Computed values

## Mo2N [R-3m]
RPA@r2SCAN results
formation enthalpy: -0.25 eV per atom
measured: Mo2N (I41/amd): formation enthalpy -81.9 kJ/mol, or -0.283 eV per atom (at 298 K, by combustion calorimetry)